Calculated properties

r2SCAN gives Ca2Au3Si (calcium gold silicide) [#166] (on the lattice of Ca2Pd3Si) a density of states within about 0.2 eV of the Fermi energy of 0.328 states/eV per atom.
LDA gives La2O5Te2Zr2 [#139] (at 6 GPa) a calculated bandgap of 0.5 eV.
BEEF-vdW predicts that orthorhombic CaTiO3 [Pnma] has a cell volume per atom of 12 Å³ per atom. Experimentally, it has a volume of 11.17 Å³/atom (diffraction).
PBEsol+SOC predicts that the Nb-Al compound Nb2Al [#139] (remark: without LO-TO splitting) has a highest phonon wavenumber at q = 0 (without LO–TO splitting) of 310 cm⁻¹.